First-principles data

Compound, Space group, System, Functional, Remark, Result, lab value
L10 MnGa, P4/mmm, +3% uniaxial strain along [110], DFT-PBEsol, not the ground state, calculated VBM–CBM gap 0.00 eV, -
tetragonal Sc5Fe4Pd, P4/mmm, -, DFT-r2SCAN, -, cell volume per atom 17.2 Å³ per atom, -
trigonal Nb2Co4Al3, P-3m1, -, BEEF-vdW, -, magnetic moment per atom 0.35 Bohr magnetons per atom, -
tetragonal ordered Mg0.25Hg0.75Te, P-4m2, -, TASK, -, calculated VBM–CBM gap 0.61 eV, -
half-Heusler VCoSb, -, spins parallel, MGGAC, -, maximum local spin moment 1.683 μB, -
TiNbCu8, P4/m, -, MACE-MPA-0 (machine-learned potential), -, modulus of rigidity (Hill average) 43.80 GPa; Hill-averaged Young's modulus 119.4 GPa; C11 195.9 GPa; C12 124.6 GPa; C13 120.9 GPa; C33 183.1 GPa, -
rhombohedral Nb2CSe2, R-3m, -, r2SCAN+D3(BJ), -, unit-cell parameter a 3.319 Å; c lattice constant 27.21 Å; mass density 6.825 g/cc; ⟨d_NN⟩ 2.391 Å, -
tetragonal SrCrF4, I4/mcm, spins alternating (101) planes, PBEsol+U, -, maximum local spin moment 3.775 μB, -
2H beta-CuCNS, -, -4.5% uniaxial strain along [11-20], mBEEF, -, directional harmonic mean hole mass ⟨1/m_h*⟩⁻¹ 0.989 m_0, -
rhombohedral Ag3CuSe2, R32, -0.5% biaxial strain in the (11-20) plane, PET-OMAD-S (machine-learned potential), -, strain energy 0.285 meV per atom; mean in-plane stress σ_∥ (positive = tensile) -0.473 GPa, -
magnesium metagermanate ilmenite, -, -1% uniaxial strain along [0001], DFT-PBEsol, -, electron effective mass m* 0.33 m_0, -
trigonal Ca6SO2F6, P-31m, -, MGGAC, doubtful, directional harmonic mean hole mass ⟨1/m_h*⟩⁻¹ 2.017 m_0, -
cubic CdNbF6, Fm-3m, -, WC, "doubtful: the average over energy may be far from the value at the Fermi level itself, and can even change the other way", electronic density of states near the Fermi level (within about 0.2 eV) 1.956 states/eV per atom, -
monoclinic Sc6TeSSe, Cm, -, PET-OMat-S (machine-learned potential), -, cell volume per atom 21.6 Å³ per atom, -
monoclinic Ag10Te4SeS, C2, at 1.5 GPa, DFT-PBEsol, -, electronic density of states near the Fermi level (within about 0.4 eV) 0.340 states/eV per atom, -
cubic BeFe2Si, Fm-3m, on the lattice of CoFe2Si, OFR2, -, electronic density of states near the Fermi level (within about 0.2 eV) 0.955 states/eV per atom; mean Fermi velocity ⟨v_F⟩ 3.236 10⁵ m/s; spin polarization P close to the Fermi level -70.76 %; maximum local spin moment 0.683 μB, -
Sr2Ni2GeSi, P4mm, -, DFT-HSE06, doubtful: it includes the strain energy of another functional's geometry, formation energy per atom -0.46 eV/atom, -
tetragonal CoPd4Zn, P4/mmm, at 6 GPa, PBEsol+DMFT, -, long-time d-shell moment in the paramagnet (maximum over sites) 1.862 μB; largest instantaneous d-electron local moment 1.975 μB, -
tetragonal Os4Rh5, I4/mmm, -, DFT-PBEsol, -, C33 561.8 GPa; C44 263.2 GPa; Voigt-Reuss-Hill Poisson ratio ν_VRH 0.243; polycrystalline longitudinal sound velocity 6.059 km/s; transverse elastic wave velocity in the polycrystal 3.529 km/s; elastic-constant Debye temperature T_D 487.1 K, -
rhombohedral ordered Hf0.75Ti0.25Se2, R-3m, -, r2SCAN+D3(BJ), -, "mass density 6.742 g/cc; ⟨d_NN⟩ 2.613 Å; unit-cell parameter a 7.402 Å; c lattice constant 18.92 Å; ⟨d_NN⟩ (Ti site, 6-fold coordination) 2.585 Å", -
hexagonal YAlCO, P6_3mc, -, DFT-HSE06, -, onset energy of strong light absorption (abs. coeff. 10/μm) 3.409 eV; R(589 nm) 20.72 %; optical constant n at 589 nm 2.671; k (589 nm) 0.000; optical constant n at 193 nm 2.397; k (193 nm) 1.208, -
tetragonal Pt3PdIn2, P4/mmm, -, mBEEF, -, cell volume per atom 16.3 Å³ per atom, -
monoclinic C5H12N2S, P2_1/c, -, r2SCAN+D3(BJ), -, lowest zone-centre optic mode frequency (negative when imaginary) 37.19 cm^-1, -
orthorhombic cesium cyanide, Pmmn, -, MACE-MPA-0 (machine-learned potential), -, formation energy per atom -0.34 eV/atom, CsCN (Pm-3m): formation enthalpy -27 kcal/mol (298 K)
rhombohedral Rb2K2MgBi2, R-3m, -, DFT-PBEsol, -, cell volume per atom 48.7 Å³ per atom, -
Fe2CoNi, P-6m2, -, DFT-PBEsol, -, formation energy per atom 0.06 eV/atom, -
CuAu-type In0.5Ga0.5P, -, -2.4% biaxial strain in the (001) plane, DFT (LDA), -, electron effective mass m* 0.08 m_0, "In0.5Ga0.5P (alloy, F-43m): electron mass 0.092 m_e (film, optically detected cyclotron resonance)"
hexagonal VNiGe, P-6m2, -, DFT-r2SCAN, -, formation energy per atom -0.26 eV/atom, -
orthorhombic La2Li2HfZrPt4, C222, -, SevenNet-0 (machine-learned potential), -, modulus of rigidity (Hill average) 11.26 GPa; Hill-averaged Young's modulus 32.31 GPa; Voigt-Reuss-Hill Poisson ratio ν_VRH 0.434; polycrystalline longitudinal sound velocity 3.045 km/s; transverse elastic wave velocity in the polycrystal 1.036 km/s; elastic-constant Debye temperature T_D 126.7 K, -
monoclinic As2SSe2, C2/m, at 0.5 GPa, rMS-RPBEl, -, electron effective mass m* 0.16 m_0, -
trigonal Fe3Co2Pd, P-3m1, -, DFT-PBEsol, -, electronic density of states near the Fermi level (within about 0.2 eV) 1.059 states/eV per atom; spin polarization P close to the Fermi level -75.05 %; maximum local spin moment 2.746 μB, -
trigonal CsInBiH, P3m1, -, DFT-HSE06, doubtful, calculated VBM–CBM gap 0.49 eV, -